| Crystal | Space group | System | Method | Remark | Result | experiment |
|---|---|---|---|---|---|---|
| GeSb2Te4 | I-4m2 | - | DFT (LDA) | - | volume 31 Å³/atom | - |
| FeCoSi4 | R-3m | - | SCAN | - | density of states within about 0.2 eV of the Fermi level 0.560 states/eV per atom | - |
| R-diniobium pentoxide | - | -1% biaxial strain in the (001) plane | DFT-PBE | doubtful: the pseudopotential, basis or grid may have caused an error | volume 14 Å³/atom | unstrained Nb2O5 (C2/m): volume 14.64 Å³/atom (diffraction) |
| Mn₂CoNi | P4/mmm, #123 | - | DFT-PBEsol | - | net moment 2.2 μB/atom | - |